Calculated properties

formula	symmetry	system	functional	result	measured
KFe7O11	R-3m	-	r2SCAN+U	theoretical density 4.68 g/cc; energy above the lowest-energy combination of other phases 15 meV/atom	-
intermetallic Hf3IrPt2Sn3	Imm2	NSP calculation	DFT-PBE	theoretical density 12.53 g/cc; E_coh 6.11 eV per atom; Fermi-level density of states 0.72 per eV per atom	-
magnesium hexafluorosilicate (MgSiF6)	P312	-	hybrid DFT (HSE06)	computed band-gap energy 10.37 eV	-
lanthanum yttrium aluminum oxide (LaYAl2O6)	P2_1/m	-	DFT-PBE	volume 10.8 A^3/atom	-
Bi2SiO5	C2/m	-	DFT (r2SCAN)	net spin moment 0.00 μ_B/atom	-
Mn3Co3SiAs2	P-62m	-	DFT-PBE	ΔE_f -0.31 eV per atom	-
Cs4Na4Ir2O9	C2/m	-	DFT (r2SCAN)	ΔE_f -1.28 eV per atom	-
Rb2LuInBr6	P1	-	r2SCAN+rVV10	computed band-gap energy 3.36 eV	-
scheelite-type PbWO4	I41/a	-	hybrid DFT (HSE06)	computed minimum direct energy gap 4.71 eV; theoretical density 8.25 g/cc; energy above the lowest-energy combination of other phases -53 meV/atom	optical gap = 4.2 eV (room-temperature reflectance maximum), density = 8.24 g/cm³ (stolzite, tetragonal, 298 K)
ferric oxide (Fe2O3)	C2/m	-	hybrid DFT (HSE06)	max. atomic moment 3.96 μ_B; net magnetization 0.00 T; energy gain of the FM state over the most stable alternative spin configuration -245 meV per magnetic atom	Fe2O3 (α, corundum, R-3c): ordered moment = 5 μB (for Fe, approximate, neutron diffraction); Fe2O3 (γ (maghemite)): saturation magnetisation = 0.503 T (bulk)
ClOF3	Cm	-	r2SCAN+rVV10	theoretical density 2.62 g/cc; energy above the lowest-energy combination of other phases 29 meV/atom; E_coh 1.94 eV per atom	-
ScCo3B2	P6/mmm	-	DFT (r2SCAN)	max. atomic moment 0.55 μ_B; net magnetization 0.00 T; modulus of the electron spin polarization P(E_F) 0.0 %	-
copper zinc indium selenide (CuZn2InSe4)	I-42m	-	r2SCANh	computed minimum direct energy gap 1.38 eV; theoretical density 5.50 g/cc; energy above the lowest-energy combination of other phases 5 meV/atom	-
NbIBr3	C2/m	-	DFT (r2SCAN)	computed band-gap energy 0.15 eV	-
GdNiAs	P63/mmc	-	DFT-PBE	volume 18.8 A^3/atom	-
PtTe2	P-3m1	-	r2SCAN+rVV10	volume 25.0 A^3/atom	volume = 24.43 Å³/atom (diffraction)
copper cadmium oxide (Cu2CdO3)	Pmmn	-	DFT (r2SCAN)	max. atomic moment 0.54 μ_B; net magnetization 0.00 T; energy gain of the FM state over the most stable alternative spin configuration -113 meV per magnetic atom	-
copper iridium telluride (CuIrTe2)	P3m1	-	r2SCAN+D4	net spin moment 0.00 μ_B/atom	-
K2B2S3O13	R32	-	hybrid DFT (HSE06)	computed minimum direct energy gap 7.53 eV	-
potassium titanium hydride (KTiH5)	P4/n	-	DFT-PBE	theoretical density 2.30 g/cc; energy above the lowest-energy combination of other phases 67 meV/atom; E_coh 2.70 eV per atom	-
Al3BN4	Pm	-	DFT (r2SCAN)	volume 9.3 A^3/atom	-
CaFeO2Br	C2/m	-	r2SCAN+rVV10	max. atomic moment 3.68 μ_B; net magnetization 0.00 T; energy gain of the FM state over the most stable alternative spin configuration -168 meV per magnetic atom	-
copper mercury telluride (Cu2HgTe2)	P2_1/c	-	DFT (r2SCAN)	computed band-gap energy 0.00 eV	-
Ti2FeSi2	C2/m	-	DFT (r2SCAN)	max. atomic moment 1.06 μ_B; net magnetization 0.00 T; modulus of the electron spin polarization P(E_F) 0.0 %; energy gain of the FM state over the most stable alternative spin configuration -19 meV per magnetic atom	-
Cs2CaTa2O7	I4/mmm	-	r2SCAN+rVV10	volume 15.7 A^3/atom	-
Li2ZnSiS4	I-42m	-	hybrid DFT (HSE06)	net spin moment 0.00 μ_B/atom	-
rubidium germanium bromide (RbGeBr3)	R3m	-	r2SCAN+rVV10	volume 33.7 A^3/atom	RbGeBr3 (Pna21): volume = 34.80 Å³/atom (diffraction)
barium copper sulfide (Ba4Cu2S3)	P-3m1	-	DFT-PBEsol	ΔE_f -1.38 eV per atom	-
NaLi2AsO4	I-42m	-	DFT (r2SCAN)	ΔE_f -2.02 eV per atom	-
manganese tantalum sulfide (Mn4TaS8)	R3m	double counting: fixed, kelvin: 600	PBEsol+DMFT at 600 K with a fixed double counting, paramagnetic	E_g (DMFT, paramagnetic) 0.0 eV; largest persistent on-site moment along one axis in the paramagnetic DMFT solution 4.3 μ_B; largest single-axis instantaneous local moment from dynamical mean-field theory 4.37 μ_B	-
EuSbSiO6	P312	-	DFT (r2SCAN)	volume 12.0 A^3/atom	-
Hg2As2PI	C2/c	-	a fit to the RPA's screening (on r2SCAN's bands)	screening parameter μ 1.22 Å⁻¹	-